KSr2SbO (P4/mmm) by HSE06 -> theoretical lowest direct band-gap energy E_dir 1.141 eV, m_h* (harmonic average over directions) 0.296 m₀
CoAsO4 (C2/m) by rVV10 -> theoretical lowest direct band-gap energy E_dir 1.204 eV
BeCd3Te4 (I-42m) by GW (G0W0@HSE06) -> theoretical lowest direct band-gap energy E_dir 2.373 eV
Ge7Si (Cm), +6.75% shear strain between [100] and [010] by HSE06 -> theoretical lowest direct band-gap energy E_dir 0.603 eV, E(ε) − E(0) 15.39 meV per atom, tangential stress 3.231 GPa
InGa3O6 (R-3), on the lattice of InAl3O6 by ωB97X -> theoretical lowest direct band-gap energy E_dir 9.880 eV; vs experiment: In0.5Ga1.5O3 (alloy, monoclinic beta-Ga2O3 type (dominant), C2/m): band gap 4.55 eV (film)
SrCaNI (R3m) by RS-DDH -> theoretical lowest direct band-gap energy E_dir 3.398 eV
Sr2Sb2O2S3 (C2/m), +2.4% biaxial strain in the (001) plane by evGW0@r²SCAN -> theoretical lowest direct band-gap energy E_dir 2.033 eV; vs experiment: unstrained Sr2Sb2O2S3 (P21/c): band gap 2.44 eV (powder, diffuse reflectance)
CdBe3S3Se (Pmm2), -3% uniaxial strain along [100] by LDA -> theoretical lowest direct band-gap energy E_dir 2.446 eV
MgHg3S4 (P-4m2) by HSE06 -> theoretical lowest direct band-gap energy E_dir 1.174 eV
Sr2AuP (R3m) by MS2 -> theoretical lowest direct band-gap energy E_dir 0.583 eV
CsNaCd2P2 (P-3m1) by r²SCAN0 -> theoretical lowest direct band-gap energy E_dir 2.041 eV
barium hexafluorozirconate (Fm-3m), on the lattice of SrZrF6 by DD-RSH-CAM -> theoretical lowest direct band-gap energy E_dir 13.68 eV